Computed values

r2SCAN run on Mg4HfN4 (No. 166) finished: volume per atom = 11.6 Å^3/atom
r2SCAN+rVV10 run on Ge2Te (No. 164) finished: volume per atom = 27.4 Å^3/atom
r2SCAN run on Ti5B6 (No. 65) finished: volume per atom = 10.0 Å^3/atom
r2SCAN+rVV10 run on FeSc2Te4 (No. 10) finished: volume per atom = 26.9 Å^3/atom
r2SCAN run on Os2HfGe (Fm-3m) finished: volume per atom = 15.4 Å^3/atom
r2SCAN+U+rVV10 run on AgMnSbO4F2 (No. 2) finished: volume per atom = 13.6 Å^3/atom
r2SCAN+rVV10 run on Cu2Fe2WS5 (No. 2) finished: volume per atom = 17.1 Å^3/atom
r2SCAN+rVV10 run on Bi2Sb2S3 (No. 166) finished: volume per atom = 27.7 Å^3/atom
r2SCAN run on NbFe2Rh3 (P-4m2) finished: volume per atom = 13.7 Å^3/atom
r2SCAN+rVV10 run on NiIn2Sb3 (No. 194) finished: volume per atom = 24.7 Å^3/atom
r2SCAN run on Ag2PdAl (P21) finished: volume per atom = 15.9 Å^3/atom
r2SCANh run on lithium gallium telluride (LiGaTe2) (No. 33) finished: volume per atom = 30.0 Å^3/atom
r2SCAN run on Ta2O2N (No. 176) finished: volume per atom = 11.6 Å^3/atom
r2SCAN+U run on Y4MnN5 (No. 12) finished: volume per atom = 13.6 Å^3/atom
r2SCAN+rVV10 run on BiAuHfTe4 (No. 8) finished: volume per atom = 31.7 Å^3/atom
r2SCAN+U run on gamma-Fe2WO6 finished: volume per atom = 10.8 Å^3/atom [measured: volume 10.59 Å³/atom (diffraction)]
r2SCAN run on FeCo2Be2Si (No. 164) finished: volume per atom = 9.3 Å^3/atom
r2SCAN run on Ru3Au5 (No. 123) finished: volume per atom = 17.5 Å^3/atom
r2SCAN run on LaTa4O12 (No. 229) finished: volume per atom = 14.4 Å^3/atom
r2SCAN run on triphosphorus pentanitride (P3N5) (No. 14) finished: volume per atom = 11.5 Å^3/atom [measured: P3N5 (Imm2): volume 9.25 Å³/atom (diffraction)]
r2SCAN run on Ba2PtO2 (No. 139) finished: volume per atom = 20.3 Å^3/atom
r2SCAN+rVV10 run on LiAuIn2 (No. 225) finished: volume per atom = 19.1 Å^3/atom
optB86b-vdW run on CuTe2F (No. 14) finished: volume per atom = 24.1 Å^3/atom
r2SCAN run on MnAl4 (No. 63) finished: volume per atom = 14.8 Å^3/atom
r2SCAN+U+rVV10 run on CuZn9O10 (No. 8) finished: volume per atom = 11.7 Å^3/atom
r2SCAN+U run on Li2Zn6MnFeO8(CO3)2 (No. 1) finished: volume per atom = 11.2 Å^3/atom
r2SCAN+rVV10 run on PdZrF8 (No. 31) finished: volume per atom = 12.1 Å^3/atom
r2SCAN+rVV10 run on Cu2TiO3(SeO3) (No. 2) finished: volume per atom = 12.1 Å^3/atom
OFR2 run on CuAu-type NiPt finished: volume per atom = 12.9 Å^3/atom
r2SCAN+rVV10 run on Sn2WO7 (No. 4) finished: volume per atom = 11.8 Å^3/atom
r2SCAN run on Sr3Mo2Al3 (No. 63) finished: volume per atom = 29.9 Å^3/atom
r2SCAN run on CoSi9 (No. 166) finished: volume per atom = 18.3 Å^3/atom